Computed values

| compound | symmetry | system | functional | remark | result | experiment |
|---|---|---|---|---|---|---|
| Li3MgCo4O8 | R-3m | - | r²SCAN+U | - | cell volume per atom 8 A^3/atom | - |
| NaWF6 | Immm, #71 | - | r²SCAN+U | - | density 3.68 g/cm^3; formation energy with respect to competing phases -30 meV/atom | - |
| Fe5CoP2 | C2 | - | DFT-PBE | - | heat of formation -0.4 eV per atom | - |
| ZrGeSi | Cmcm, #63 | - | DFT-PBEsol | - | density 6.22 g/cm^3; DOS(EF) 0.22 per eV per atom | - |
| SiO2 | Pn-3m | - | r²SCAN0 | - | magnetization M 0.0 Bohr magnetons per atom | - |
| LiLuPb | P-62m, #189 | - | DFT-r2SCAN | - | cell volume per atom 23 A^3/atom | - |
| Ni2TaTe2 | Pnma, #62 | - | DFT-PBE | - | heat of formation -0.4 eV per atom | - |
| RbTl2AlF6 | Fm-3m, #225 | - | DFT-r2SCAN | - | theoretical band gap 5.0 eV | - |
| HoWN3 | C2/c, #15 | without spin polarization | DFT-PBE | - | cell volume per atom 16 A^3/atom | - |
| Lu4O5S | P2/m, #10 | - | DFT-PBE | - | cell volume per atom 15 A^3/atom | - |
| AgF4 | P2_1/c, #14 | - | DFT-PBE | - | density 3.67 g/cm^3; formation energy with respect to competing phases 36 meV/atom; atomisation energy per atom 2.22 eV per atom; DOS(EF) 0.69 per eV per atom | - |
| NaInTe2 | I4/mcm, #140 | - | HSEsol | - | theoretical Eg (direct) 1.54 eV; theoretical E_gap with SO coupling 1.24 eV; density 5.39 g/cm^3; formation energy with respect to competing phases -23 meV/atom | - |
| VCoB2 | Amm2, #38 | - | DFT-r2SCAN | the magnetic order is undecided | magnetization M 0.4 Bohr magnetons per atom | - |
| Li3La3P4 | R-3m, #166 | - | r²SCAN+rVV10 | - | cell volume per atom 22 A^3/atom | - |
| PbNi3O6 | P-1, #2 | - | r²SCAN+U | - | heat of formation -0.9 eV per atom | - |
| cubic SrTiO3 | - | without spin polarization | DFT-PBE | - | density 4.99 g/cm^3; atomisation energy per atom 6.39 eV per atom | SrTiO3 (isometric, Pm-3m): density 5.13 g/cm³ (single crystal) |
| Ba(ClO4)2 | Fddd | - | DFT-r2SCAN | - | magnetization M 0.0 Bohr magnetons per atom | - |
| quadruple perovskite NdCu3Fe4O12 | - | - | r²SCAN+U | 4f moments left out | magnetization M 0.0 Bohr magnetons per atom | - |
| GaTiTe | I4/mmm, #139 | - | DFT-r2SCAN | - | modulus of rigidity (G) 56 GPa; Young's modulus E 139 GPa | - |
| KNiCoTe2 | I-4m2, #119 | - | r²SCAN+rVV10 | - | cell volume per atom 24 A^3/atom | - |
| KMnCl3 | Pnma, #62 | - | r²SCAN+U+rVV10 | - | modulus of rigidity (G) 16 GPa; Young's modulus E 42 GPa | - |
| Mn2NbMoO6 | R3, #146 | - | r²SCAN+U | - | cell volume per atom 12 A^3/atom | - |
| LuPt2BeSi | P4/nmm, #129 | - | DFT-r2SCAN | - | density 12.72 g/cm^3; formation energy with respect to competing phases 110 meV/atom; atomisation energy per atom 5.82 eV per atom; DOS(EF) 0.71 per eV per atom | - |
| Ho3Hf2B10 | P6/mmm, #191 | - | DFT-PBE | 4f moments left out | magnetization M 0.0 Bohr magnetons per atom | - |
| KSrCd4 | Imm2 | - | DFT-r2SCAN | - | cell volume per atom 30 A^3/atom | - |
| Cu3SeS5 | Cm, #8 | - | r²SCAN+rVV10 | - | density 4.68 g/cm^3; formation energy with respect to competing phases 36 meV/atom; atomisation energy per atom 3.56 eV per atom; DOS(EF) 0.43 per eV per atom | - |
| KHg2 | P6222 | no spin | DFT-r2SCAN | - | cell volume per atom 32 A^3/atom | KHg2 (Imma): volume 30.55 Å³/atom (diffraction) |
| Mn2O2(SO4) | P-42m, #111 | - | DFT-PBE | - | magnetization M 0.0 Bohr magnetons per atom | - |
| ZnCoO(PO4) | C2/c | - | r²SCAN+U | - | cell volume per atom 11 A^3/atom | - |
| CsCuCl2 | I4/mcm, #140 | - | HSE06 with spin-orbit coupling | - | theoretical band gap 4.3 eV | - |
| Rb2Tl2Al3F13 | P2/m, #10 | - | r²SCAN+rVV10 | - | magnetization M 0.0 Bohr magnetons per atom | - |
| LiB | C2/m, #12 | - | DFT-r2SCAN | - | magnetization M 0.0 Bohr magnetons per atom | - |